Computed values

| Crystal | Symmetry | Functional | Remark | Result | experimental value |
|---|---|---|---|---|---|
| K2Nb2F11 | #139 | r²SCAN | - | largest atomic moment 0.22 μB; magnetisation 0.04 T; size of the spin polarisation at Fermi level 100 %; lead of parallel spins over the best other order 4 meV per magnetic atom | - |
| NaNi2O4 | #141 | r²SCAN | the magnetic order is undecided | largest atomic moment 0.49 μB; magnetisation 0.16 T; size of the spin polarisation at Fermi level 100 %; lead of parallel spins over the best other order 2 meV per magnetic atom | - |
| δ-titanium hydride | #225 | r²SCAN | the magnetic order is undecided | largest atomic moment 0.14 μB; magnetisation 0.12 T; size of the spin polarisation at Fermi level 11 %; lead of parallel spins over the best other order 2 meV per magnetic atom | - |
| NiNb4C2S4 | #10 | r²SCAN | - | largest atomic moment 1.13 μB; magnetisation 0.00 T; size of the spin polarisation at Fermi level 0.0 %; lead of parallel spins over the best other order -4 meV per magnetic atom | - |
| Li2NiN | #191 | r²SCAN | - | largest atomic moment 0.55 μB; magnetisation 0.00 T; size of the spin polarisation at Fermi level 0.0 %; lead of parallel spins over the best other order -41 meV per magnetic atom | - |
| Al2IrO6 | #136 | r²SCAN | - | largest atomic moment 0.34 μB; magnetisation 0.00 T; size of the spin polarisation at Fermi level 0.0 %; lead of parallel spins over the best other order -13.3 meV per magnetic atom | - |
| Li3Ni2SbO6 | #12 | r2SCAN+U | - | largest atomic moment 1.69 μB; magnetisation 0.00 T; lead of parallel spins over the best other order -1 meV per magnetic atom | ordered moment 1.62 μB (for Ni, at a low temperature, by neutron diffraction, on a powder) |
| L10 NiCu | #123 | r²SCAN | - | largest atomic moment 0.37 μB; magnetisation 0.19 T; size of the spin polarisation at Fermi level 57 %; lead of parallel spins over the best other order 7 meV per magnetic atom | - |
| nickel oxyhydroxide (NiO(OH)) | #31 | r2SCAN+U | - | largest atomic moment 1.17 μB; magnetisation 0.39 T; size of the spin polarisation at Fermi level 100 %; lead of parallel spins over the best other order 55.7 meV per magnetic atom | - |
| CoWOF6 | #36 | GGA-PBE | - | largest atomic moment 2.54 μB; magnetisation 0.00 T; lead of parallel spins over the best other order -2 meV per magnetic atom | - |
| TaMoO4 | C2/m | r²SCAN | - | largest atomic moment 1.04 μB; magnetisation 0.00 T; lead of parallel spins over the best other order -171 meV per magnetic atom | - |
| MnCrTe2I | Pnma | r²SCAN | - | largest atomic moment 4.47 μB; magnetisation 0.65 T; lead of parallel spins over the best other order 32 meV per magnetic atom | - |
| EuTaO3 | #221 | r²SCAN | the magnetic order is undecided | largest atomic moment 6.86 μB; magnetisation 1.25 T; size of the spin polarisation at Fermi level 8 %; lead of parallel spins over the best other order 3 meV per magnetic atom | - |
| CsVMoCl6 | P3m1 | r2SCAN+U | - | largest atomic moment 2.43 μB; magnetisation 0.00 T | - |
| alpha-Sr2VO4 | - | HSE | - | largest atomic moment 0.78 μB; magnetisation 0.13 T; lead of parallel spins over the best other order 6 meV per magnetic atom | - |
| CrRe3B2 | #26 | r²SCAN | - | largest atomic moment 0.77 μB; magnetisation 0.00 T; size of the spin polarisation at Fermi level 0.0 %; lead of parallel spins over the best other order -3 meV per magnetic atom | - |